Calculated properties

As1 Fe1 Mn1 [P4/nmm] ((001) plane strained biaxially by +1.5%, remaining dimensions unchanged) was studied in DFT (PBE), where its net magnetization equals 0.00 μ_B/atom. Within r2SCAN meta-GGA, SrNi2S3O9 [P21] is found to have a net magnetization of 0.00 μ_B/atom. Within WC, Fe5Co3Mn2 [P4/mmm] is found to have a net magnetization of 1.86 μ_B/atom. CoCu2Ag [P2/m] was studied in DFT (PBEsol), where its net magnetization equals 0.38 μ_B/atom. O5 V1 W1 [Amm2] was studied in r2SCAN meta-GGA, where its net magnetization equals 0.13 μ_B/atom. Mn1 Pd1 [C2/m] (at 12 gigapascals) was studied in DFT (PBE), where its net magnetization equals 0.00 μ_B/atom. An isolated sheet of Cl2 Co1 was studied in PW91, where its net magnetization equals 1.00 μ_B/atom. Within r2SCAN meta-GGA, Co2 Ni1 O10 Zn7 [P3m1] is found to have a net magnetization of 0.10 μ_B/atom. Mo1 S2 Se2 V1 [P3m1] (biaxial ε_∥ = +1.2%, (0001) plane) was studied in DFT-LDA, where its net magnetization equals 0.11 μ_B/atom. Au1 Mn1 Na4 O5 [Cmcm] was studied in PBE+U, where its net magnetization equals 0.36 μ_B/atom. VSe [Cmcm] was studied in r2SCAN meta-GGA, where its net magnetization equals 0.00 μ_B/atom. Within WC, L12 Pd3Mn is found to have a net magnetization of 1.12 μ_B/atom. An isolated sheet of Bi1 Ni1 Sb1 Te4 was studied in DFT (PBE), where its net magnetization equals 0.24 μ_B/atom. Within r2SCAN meta-GGA, La2RuInO6 [I4/m] is found to have a net magnetization of 0.10 μ_B/atom. Mn1 Se2 Zn1 [P3m1] (biaxial ε_∥ = -2.4%, (11-20) plane) was studied in PBE0, where its net magnetization equals 1.25 μ_B/atom. Fe1 Na1 O2 [C2/m] (biaxial ε_∥ = -2%, (001) plane) was studied in PBE+U, where its net magnetization equals 0.00 μ_B/atom. In experiments on unstrained Fe1 Na1 O2 (R-3m), the saturation moment per atom is 1.25 μB (in a saturating field, pulsed-field magnetization to 25 T).